Simulation summary

Calculations on AgBi3S6 [P-1] (ε_[010] = +0.8%, uniaxial) with r2SCAN yield an a of 4.198 Å, a lattice constant b of 7.008 Å, a c of 8.761 Å, a mass per unit volume of 6.207 g/cm^3, a mean nearest-neighbour (NN) spacing of 2.586 Å and a shortest S–neighbor distance in the first coordination shell of 2.410 Å.

Calculations on BaSb [P-6m2] with r2SCAN yield an atomic volume of 44 Å3/atom.

Calculations on BeZnS2 [Cm] with r2SCAN yield a directionally averaged hole effective mass (harmonic mean) of 0.500 m₀.

With r2SCAN, we obtain for HfAu4 [I4/m] (ε_[001] = +1%, uniaxial) a D(E) averaged from about 0.2 eV below to about 0.2 eV above EF of 0.269 states/eV per atom.

With PBEsol, we obtain for ordered Sr0.5Ca0.5BiO3 [R3] ((10-10) in-plane biaxial strain of -0.75%) an atomic volume of 15 Å3/atom.

Calculations on BaW2Se6 [C2/m] with PBEsol yield an atomic volume of 28 Å3/atom.

With MACE-MPA-0+D3(BJ) (machine-learned potential), we obtain for Li2TeI6 [P-31m] a lowest optical-branch frequency at the BZ center (negative for an imaginary mode) of 48.06 cm^-1.

Calculations on Ba2AuCuP2 [P-6m2] with PET-OMat-S (machine-learned potential) yield a B0 of 59 GPa.

Calculations on fluorite-type nickel disilicide with OFR2 yield an atomic volume of 13 Å3/atom. In the lab, it shows a volume of 13.17 Å³/atom (diffraction).

Calculations on CoAsO4 [C2/m] (+2.4% equibiaxial strain in (100), other strain components zero) with HSE06+D3(BJ) yield a calculated VBM–CBM gap of 4.1 eV.

With HSE06, we obtain for Ga4N2AsSb [Pmm2] an atomic volume of 19 Å3/atom.

Calculations on NbReMo2Se8 [Pmm2] ((010) in-plane biaxial strain of +1.5%) with TM yield a D(E) averaged from about 0.4 eV below to about 0.4 eV above EF of 0.422 states/eV per atom.

Calculations on SnSbSe3 [R-3] with SevenNet-0+D3(BJ) (machine-learned potential) (remark: doubtful: it relaxed to a cell whose proportions differ from the given one's by over 8%) yield an elastic modulus C44 of 9.55 GPa and an isotropic Poisson ratio (VRH) of 0.409.

With HSE06, we obtain for CaMnSi2O6 [R-3] an a of 5.261 Å, a c of 16.02 Å, a mass per unit volume of 3.207 g/cm^3, a mean nearest-neighbour (NN) spacing of 1.714 Å, a shortest Ca–neighbor distance in the first coordination shell of 2.363 Å and a maximum first-shell bond length around calcium of 2.363 Å. Experimentally, CaMnSi2O6 (johannsenite, C2/c) has a density of 3.522 g/cm³ (from X-ray cell).

Calculations on Zr2N [I4_1/amd] with PBEsol yield an electron-phonon resistivity at 300 K of 36 uOhm cm.

With MACE-MPA-0 (machine-learned potential), we obtain for MgCuZn2Se4 [I-42m] an E_f of -0.7 eV atom⁻¹.

With r2SCAN, we obtain for CaAl2C2 [P-3m1] (-3.6% equibiaxial strain in (0001), other strain components zero) a strain energy per atom of 43.83 meV atom⁻¹ and a mean biaxial stress (tension positive) of -16.22 GPa.

Calculations on MgHfIr2 [Fm-3m] with SevenNet-0 (machine-learned potential) yield an E_f of -0.8 eV atom⁻¹.

Calculations on LiCa4P3N6 [Im-3m] with SevenNet-0 (machine-learned potential) (remark: without LO-TO splitting) yield a highest phonon wavenumber at q = 0 (without LO–TO splitting) of 1156 cm^-1.

Calculations on ScAg3As2O8 [C2/m] (ε_[010] = +1%, uniaxial) with B3PW91 yield a calculated VBM–CBM gap of 2.9 eV.

With HSE06, we obtain for HfIrCo4 [F-43m] (remark: doubtful: the k-mesh, or the interpolation on it, may be too coarse) a D(E) averaged from about 0.2 eV below to about 0.2 eV above EF of 0.587 states/eV per atom and a DOS spin polarization near EF of -9.65 %.

With rVV10, we obtain for Si3H12GaN [R3m] an elastic modulus C11 of 15.09 GPa, an elastic modulus C12 of 8.15 GPa, an elastic modulus C13 of 5.47 GPa, an elastic modulus C33 of 21.68 GPa and an elastic modulus C44 of 4.41 GPa.

Calculations on Ba3Mg2Cu2P4 [P-3m1] (at the lattice parameters of Ba3Mg2Cu2As4) with WC yield a calculated VBM–CBM gap of 0.4 eV.

Calculations on BaCaZnBi2 [Cmc21] with mBEEF (remark: doubtful: it includes the strain energy of another functional's geometry) yield an E_f of -0.8 eV atom⁻¹.

Calculations on Pb3Sn3S4Se2 [P3m1] (+2% [0001] uniaxial strain, lateral dimensions fixed) with N12 yield a lowest optical-branch frequency at the BZ center (negative for an imaginary mode) of 20.05 cm^-1.

Calculations on NaGeSb [P6_3mc] with PBEsol yield a B0 of 30 GPa.

Calculations on CuAl3N2S2 [P-4m2] with r2SCAN (remark: without LO-TO splitting) yield a highest phonon wavenumber at q = 0 (without LO–TO splitting) of 676 cm^-1.

With rev-vdW-DF2, we obtain for LaZr3 [Pmm2] a D(E) averaged from about 0.2 eV below to about 0.2 eV above EF of 1.277 states/eV per atom and a mean magnitude of the group velocity on the Fermi surface of 2.844 10⁵ m/s.

Calculations on Sn3GeS8 [P1] with r2SCAN yield a static dielectric constant ε0 of 9.

With r2SCAN+rVV10, we obtain for YPd2Sn [Fm-3m] a D(E) averaged from about 0.2 eV below to about 0.2 eV above EF of 0.466 states/eV per atom and a mean magnitude of the group velocity on the Fermi surface of 5.464 10⁵ m/s.

Calculations on Cs2K2ZnP2 [R-3m] with r2SCAN yield an atomic volume of 39 Å3/atom.

Calculations on ordered Mg0.5Hg0.5Te [P3m1] with LDA (remark: doubtful: the gap is so narrow that the bands may be crossed or inverted) yield a calculated minimum vertical band gap of 0.141 eV.